DFT results

Calculations on tetragonal lead(II) titanate with GW (G0W0 from PBEsol) yield a theoretical band gap of 3.88 eV.
Calculations on TiGe2O6 [C2, #5] (+3% uniaxial strain along [001]) with optB88-vdW yield a theoretical band gap of 4.06 eV.
With DFT-r2SCAN, we obtain for MnMg6LiO8 [P4/mmm, #123] a net moment of 0.25 μB per atom.
Calculations on RuCoNi2Si8 [R3m] with DFT-PBEsol yield a density of states within about 0.4 eV of the Fermi level of 0.277 states/eV per atom.
With MACE-MPA-0 (machine-learned potential), we obtain for Cd5OSe4 [I4/mmm] an energy of formation of -0.55 eV per atom.
Calculations on TiMg2B6 [C2/m, #12] with MACE-MPA-0 (machine-learned potential) (remark: without LO-TO splitting) yield a top optical phonon of 758 cm⁻¹.
Calculations on a sheet of Bi3SbTe6 (+2.4% biaxial strain in its plane) with DFT-HSE06 yield an ionization potential of 5.68 eV.
With DFT-PBEsol, we obtain for zincblende zinc monosulfide [F-43m, #216] a volume of 19.2 Å³ per atom. Experiment gives ZnS (F-43m) a volume of 19.84 Å³/atom (diffraction).